Simulation summary

Task: estimate the MACE-MPA-0 (machine-learned potential) result for BaCaSnBiO$_6$ (F-43m).
Answer: atomic volume 15.4 Å³ per atom

Task: estimate the BEEF-vdW result for YGaO$_3$ (Pm-3m).
Answer: atomic volume 11.4 Å³ per atom

Q: What does PBEsol give for HgZn$_3$S$_4$ (P3m1)?
A: The atomic volume is 20.6 Å³ per atom.

Q: What does PBEsol give for K$_2$TeBrCl$_5$ (I4mm) (under uniaxial strain of -1.2% in the [100] direction)?
A: The atomic volume is 28.8 Å³ per atom.

Task: estimate the SevenNet-0 (machine-learned potential) result for Ho$_2$CN$_2$O$_2$ (P-3m1) (external pressure of 10 GPa).
Answer: atomic volume 13.0 Å³ per atom

Q: What does r2SCAN give for CrPt$_4$CoP (P4/mmm) (remark: doubtful)?
A: The atomic volume is 14.6 Å³ per atom.

Q: What does PBEsol give for Cr$_3$Ir$_{13}$ (Amm2) (remark: doubtful)?
A: The atomic volume is 13.6 Å³ per atom.

Task: estimate the PET-OMAD-S (machine-learned potential) result for Ca$_2$Cu$_2$AsSb (Pmmn).
Answer: atomic volume 20.9 Å³ per atom

Task: estimate the PET-OMat-S (machine-learned potential) result for Mg$_3$MnO$_4$ (Cmmm).
Answer: atomic volume 10.1 Å³ per atom

Q: What does MACE-MPA-0 (machine-learned potential) give for Zr$_4$NiGaN$_2$ (P-6m2)?
A: The atomic volume is 15.5 Å³ per atom.

Q: What does r2SCAN give for Ag$_7$Mg (Fmmm)?
A: The atomic volume is 17.4 Å³ per atom.

Task: estimate the r2SCAN result for Cd$_4$Mn$_6$TeS$_3$Se$_6$ (Pm) ((010)-layered antiferromagnetic order).
Answer: atomic volume 26.0 Å³ per atom

Q: What does SevenNet-l3i5 (machine-learned potential) give for LuNiSi$_2$ (Cmcm) (remark: doubtful: it relaxed to a cell whose proportions differ from the given one's by over 8%)?
A: The atomic volume is 15.6 Å³ per atom.

Task: estimate the PBEsol result for Ir8Ni3 (C2/m).
Answer: atomic volume 13.2 Å³ per atom

Q: What does r2SCAN+SOC give for BaAg$_2$Sn$_3$ (P6/mmm)?
A: The atomic volume is 27.0 Å³ per atom.

Experiment gives C10H12O8 (P-1) at ambient pressure a volume of 9.75 Å³/atom (110 K, diffraction).
Q: What does HSE06+D3 give for C10H12O8 (P-1) (at 1 GPa)?
A: The atomic volume is 9.0 Å³ per atom.

Experimentally, unstrained Mn2Ga5 (P4/mbm) has a volume of 15.19 Å³/atom (293 K, diffraction).
Q: What does r2SCAN give for Mn$_2$Ga$_5$ (P4/mbm) (biaxially strained by -3% in the (001) plane)?
A: The atomic volume is 14.2 Å³ per atom.

Q: What does PBEsol give for Nb$_3$Co$_3$GeSi$_2$ (P-6)?
A: The atomic volume is 13.3 Å³ per atom.

Task: estimate the PBEsol result for ZnSnCl$_6$ (P3).
Answer: atomic volume 24.0 Å³ per atom

Q: What does LDA give for AuBiF$_6$ (Fm-3m)?
A: The atomic volume is 19.6 Å³ per atom.

Q: What does MACE-MPA-0 (machine-learned potential) give for Mg$_3$Pt$_4$Ga (P4/mmm)?
A: The atomic volume is 15.6 Å³ per atom.

Experiment gives ZrO2 (P21/c) a volume of 11.88 Å³/atom (diffraction).
Q: What does PET-OMAD-S (machine-learned potential) give for orthorhombic-I zirconia?
A: The atomic volume is 11.1 Å³ per atom.

Q: What does HSE06 give for Cd$_6$SiO$_8$ (Fm-3m) (external pressure of 2 GPa)?
A: The atomic volume is 12.9 Å³ per atom.

When unstrained HfSiSe (P4/nmm) is measured, the volume is 18.27 Å³/atom (diffraction).
Task: estimate the PBEsol result for hafnium silicon selenide (P4/nmm) (biaxially strained by +1% in the (100) plane).
Answer: atomic volume 17.8 Å³ per atom

Q: What does mBEEF give for CoRhAs2 (P21/m)?
A: The atomic volume is 13.9 Å³ per atom.

Task: estimate the HSE06 result for SnGeSi$_8$ (Imm2) (under uniaxial strain of -1% in the [001] direction).
Answer: atomic volume 21.5 Å³ per atom

Q: What does HISS give for NiAg (Pmma) (remark: doubtful: the cell isn't fully relaxed)?
A: The atomic volume is 15.3 Å³ per atom.

Task: estimate the HSE06 result for Ti$_2$SiN (R-3m).
Answer: atomic volume 12.3 Å³ per atom

Q: What does MACE-MPA-0 (machine-learned potential) give for Mo$_3$Ir (P3m1)?
A: The atomic volume is 15.4 Å³ per atom.

Q: What does rev-vdW-DF2 give for Sc$_4$SeS$_2$ (R-3m)?
A: The atomic volume is 19.5 Å³ per atom.

As measured, CrO2 (P42/mnm) has a volume of 9.50 Å³/atom (diffraction).
Q: What does PBEsol give for rutile-type chromium dioxide (remark: not the ground state)?
A: The atomic volume is 9.3 Å³ per atom.

Task: estimate the PBEsol result for NaAgGaAlO$_4$ (I-4) (100% unlike-species pairs, I-4 ordering).
Answer: atomic volume 12.8 Å³ per atom